Calculated properties

## ordered Na0.5Li2.5Bi [P3m1], in the NaLi5Sb2 lattice
PET-OMat-S+D3(BJ) (machine-learned potential) results
isotropic shear modulus μ (Hill approximation): 22.51 GPa
isotropic Young's modulus in the Voigt–Reuss–Hill (VRH) scheme: 55.23 GPa
elastic tensor component C11: 77.91 GPa
elastic tensor component C12: 20.22 GPa
elastic tensor component C13: 8.38 GPa
elastic tensor component C33: 74.53 GPa

## titanium molybdenum nitride (TiMoN) [F222]
DFT-LDA results
calculated Eg: 0.0 eV

## SiGe [P3m1]
DFT (PBEsol) results
elastic tensor component C33: 181.2 GPa
elastic tensor component C44: 46.48 GPa

## lead tin ruthenium oxide (Pb3SnRu2O9) [P4/mmm], (100) in-plane biaxial strain of -2%
DFT (PBEsol) results
c: 11.72 Å
density: 9.731 g/cm3
average nearest-neighbor distance: 2.107 Å
minimum first-shell coordination distance d_min of Sn: 1.951 Å
distance from Sn to its farthest first-shell neighbor: 2.032 Å
lattice strain Δd/d0 of the (100) planes: 1.765 %

## HfZr2SiO8 [I-4]
DFT (PBE) results
static k value: 23

## lanthanum ruthenium aluminum oxide (La2RuAlO6) [I4/m]
SevenNet-0 (machine-learned potential) results
volume per atom: 12 Å^3/atom

## cubic CsPbBr3 [Pm-3m]
r2SCAN meta-GGA results
hole eff. mass (directional harmonic avg.): 0.178 m0
expt.: CsPbBr3 (Pnma): hole mass 0.26 m_e (angle-resolved photoelectron spectroscopy)

## Si2GeO6 [C2], under uniaxial strain of +1% in the [010] direction, other dimensions fixed
HSE06@PBE results
calculated Eg (direct): 6.775 eV